First-principles data

crystal; space group; theory; result; measured
Gd1 Pt1; Pnma, no. 62; optB86b-vdW; "lattice parameter a 7.102 angstrom; unit-cell edge length b 4.497 angstrom; unit-cell parameter c 5.599 angstrom"; a = 7.088, b = 4.499, c = 5.591 Å (polycrystal, diffraction, on the paper's own axes)
α-Bi2O3; -; B3LYP; heat of formation -1.18 eV/atom; formation enthalpy = -573.9 kJ/mol